Simulation summary

formula & symmetry & case & theory & remark & calculated band gap [eV] & measured \\
\hline
wurtzite-derived Mg2PN3 & - & - & DFT-LDA & - & 3.89 & band gap 5.3 eV (powder, N K-edge X-ray emission and absorption spectroscopy) \\
NaLi2AcP2 & P-3m1 & -4.5% biaxial strain in the (0001) plane, other dimensions held & HISS+SOC & - & 1.44 & - \\
Al2AsSb & #156 & +1% (0001) biaxial strain & r2SCAN meta-GGA & - & 0.67 & - \\
ZrTi2Pt3Si3 & #156 & -1% (0001) biaxial strain & HSE06 hybrid DFT & - & 1.73 & - \\
W2Ti2S7Se & #156 & +3% (0001) biaxial strain & r2SCAN+SOC & - & 0.00 & - \\
SrCaSc2Sb2O2 & #25 & - & PBEsol0+SOC & - & 0.70 & - \\
PbHg2ZnTe4 & P3m1 & - & evGW0@r2SCAN & doubtful: the step to a band edge, which was taken from another method's bands, may not hold here & 0.57 & - \\
La2NiPtBi2 & #115 & - & HSE06 hybrid DFT & - & 0.37 & - \\
HfPdGe & F-43m & - & HSE06 hybrid DFT & - & 0.84 & - \\
In3AlN2P2 & #38 & - & HISS & - & 0.37 & - \\
Ag2CuSn & #47 & - & DFT-LDA & - & 0.00 & - \\
SrThCl6 & #148 & strained +0.75% in shear between [11-20] and [0001] & RS-DDH & doubtful: the k-points may have missed a band edge, or a crossing of bands & 8.25 & - \\
CdZn2STe2 & #119 & - & GLLB-SC & - & 1.50 & - \\
Ca2Li3Ga & Cm & - & PBEsol+D3(BJ) & - & 0.00 & - \\
In4AsP3 & #8 & using the In4SbP3 cell parameters & HSE06 hybrid DFT & - & 0.81 & - \\
MgCeSn & I4/mmm & +3% biaxial strain in the (100) plane & r2SCAN meta-GGA & - & 0.00 & - \\